Calculated properties

Formula & Symmetry & System & Functional & Remark & Result & observed \\
\hline
cubic InSn & Pm$\bar{3}$m & - & MACE-MPA-0 (machine-learned potential) & - & atomic volume 27.3 Å^3/atom & - \\
tetragonal ordered Nb$_{0.5}$Ta$_{0.5}$B & P4/mmm & with the lattice vectors of NbTaC$_2$ & DFT-PBE & - & compression modulus 338 GPa & - \\
orthorhombic ClF$_3$ & Cmc2$_1$ & - & rev-vdW-DF2 & - & harmonic average of the effective mass of holes over crystal directions 3.895 m_e & - \\
VS$_2$ & - & two-dimensional structure, ε$_{xx}$ = +1.5%, other strain components zero, x ∥ shortest lattice vector & DFT-PBEsol & - & mean nearest-neighbor separation 2.340 Å; separation of the outermost nuclei along the surface normal 2.960 Å; d$_{min}$(V–first shell) 2.340 Å; distance from vanadium to the furthest atom in its first coordination sphere 2.349 Å & - \\
rhombohedral La$_2$AlGaO$_6$ & R$\bar{3}$ & at a pressure of 15 GPa & DFT-PBE & - & effective mass of electrons 1.23 m_e & - \\
orthorhombic FeCoPtNi & Pmm2 & -0.8% [010] uniaxial strain & DFT-PBE & - & net magnetization 1.37 μB per atom & unstrained FeCoPtNi (alloy, Fm-3m): saturation moment per atom 1.452 μB (50 K, isothermal magnetization) \\
tetragonal Zr$_{10}$CrSb$_5$ & I422 & -1% [110] uniaxial strain & PET-OMAD-S (machine-learned potential) & - & energy relative to the unstrained structure 1.141 meV per atom; uniaxial stress (tension positive) -1.783 GPa & - \\
Sr2SbTaO6 & I4/m & on the lattice of Ca2SbTaO6 & DFT (LDA) & - & computed min. direct gap 1.520 eV & - \\
InS & - & two-dimensional structure, ε$_{biax}$ = +1.5% in plane & PBE0@PBE & - & IP 7.17 eV & - \\
AgSi4 & Fmmm & - & PET-OMAD-S (machine-learned potential) & - & maximum zone-centre vibrational frequency of the computational cell 440.3 cm⁻¹ & - \\
Hf$_3$SnSSe$_7$ & - & two-dimensional structure & MS2 & - & IP 5.92 eV & - \\
hexagonal NbW$_3$Se$_8$ & P$\bar{6}$m2 & - & GFN1-xTB (tight binding) & - & compression modulus 54 GPa & - \\
InGaTe2 & - & sheet & DFT (LDA) & doubtful & conduction band minimum below the vacuum level 4.17 eV & - \\
NiAs-type MoN & P6$_3$/mmc & -3% [0001] uniaxial strain & PET-OMAD-S (machine-learned potential) & - & energy relative to the unstrained structure 15.47 meV per atom; uniaxial stress (tension positive) -17.17 GPa & - \\
L12 LaTl$_3$ & - & - & PET-OMat-S (machine-learned potential) & - & compression modulus 43 GPa & - \\
tetragonal AgGaS$_2$ & - & space group Cc before optimization & WC & - & computed min. direct gap 0.814 eV & band gap 2.64 eV (300 K, direct, absorption) \\
orthorhombic CsCdClI$_2$ & Pmmm & with the lattice vectors of CsPbClI$_2$ & HSE06@PBE & - & computed band gap 2.29 eV & - \\
orthorhombic TmGdFe$_2$Ni$_8$ & Pmm2 & - & PBE+U & - & formation energy -0.24 eV atom⁻¹ & - \\
Au3Cd & P63/mmc & - & PET-MAD-S 1.6 (machine-learned potential) & - & atomic volume 18.2 Å^3/atom & Au3Cd (P4/mmm): volume 17.46 Å³/atom (diffraction) \\
monoclinic GeSiN$_2$O & Cm & - & GLLB-SC & - & computed band gap 5.87 eV & - \\
rhombohedral ordered Ti$_{0.5}$Hf$_{0.5}$C & R$\bar{3}$m & - & DFT (LDA) & - & N(E) within ~0.2 eV of E$_F$ 0.150 states/eV per atom; mean Fermi speed 5.665 10⁵ m/s & - \\
orthorhombic TiMo$_2$Si$_6$ & C222 & - & DFT (LDA) & - & atomic volume 13.2 Å^3/atom & - \\
monoclinic Ge$_5$Si$_9$ & Cm & strained +1.2% in shear between [001] and [010] & PW91 & - & harmonic average of the effective mass of holes over crystal directions 0.173 m_e & - \\
monoclinic Ni$_3$Sn$_2$Sb$_2$ & C2/m & +3% [001] uniaxial strain & DFT (LDA) & - & atomic volume 17.5 Å^3/atom & - \\